First-principles data

At the r2SCAN level, Ta3NbO10 in Pmm2 (+4.5% uniaxial strain along [001]) shows a cell volume per atom of 12.7 A^3/atom.
According to MS2, fluorite-type In2Pt has a cell volume per atom of 21.5 A^3/atom. In the lab, it shows a volume of 21.37 Å³/atom (diffraction).
At the MACE-MPA-0 (machine-learned potential) level, Hg2SeTe in P-4m2 (uniaxial strain ∥ [001]: -3%) shows a cell volume per atom of 33.8 A^3/atom.
At the GFN1-xTB (tight binding) level, Al3In2P5 in Imm2 (-1% biaxial strain parallel to (100)) shows a cell volume per atom of 23.0 A^3/atom.
According to PBE+D3(BJ), BeBrCl in Ima2 has a cell volume per atom of 24.5 A^3/atom.
At the PBE level, ZrHfIn2Si2 in P-3m1 shows a cell volume per atom of 19.5 A^3/atom.
At the PBEsol level, Nb3Zr in Cmmm (+2.4% biaxial strain parallel to (001)) shows a cell volume per atom of 18.7 A^3/atom.
According to PBE, MoRu11 in Pmm2 (uniaxial strain ∥ [100]: +3%) has a cell volume per atom of 14.1 A^3/atom.
According to rev-vdW-DF2, SnAs2Se2Te2 in R3m has a cell volume per atom of 26.6 A^3/atom.
At the rigid-ion Morse (force field) level, scheelite-type SiZrO4 (at a pressure of 3 GPa) shows a cell volume per atom of 9.8 A^3/atom. Experimentally, SiZrO4 (I41/a) at ambient pressure has a volume of 9.81 Å³/atom (diffraction).
At the PBEsol level, trigonal K2GeF6 (uniaxial strain ∥ [0001]: +0.5%) shows a cell volume per atom of 14.2 A^3/atom. As measured, unstrained K2GeF6 (P-3m1) has a volume of 14.13 Å³/atom (diffraction).
According to PBE+U, MnSeO3F in P21/c has a cell volume per atom of 13.5 A^3/atom.